Measurements on CsAu (Pm-3m) find a volume of 38.71 Å³/atom (diffraction). Within DFT (r2SCAN), CsAu (Fm-3m, cubic) is found to have a cell volume per atom of 48.0 Å³ per atom.
Within DFT (r2SCAN), Mn₄Ir₃Al (I-4m2, tetragonal) is found to have a cell volume per atom of 13.8 Å³ per atom.
Within DFT (r2SCAN), Sr₂RuIO₆ (R-3, rhombohedral) is found to have a cell volume per atom of 16.3 Å³ per atom.
Within DFT (r2SCAN), Cu6ZnSn (Fm-3m) is found to have a cell volume per atom of 13.0 Å³ per atom.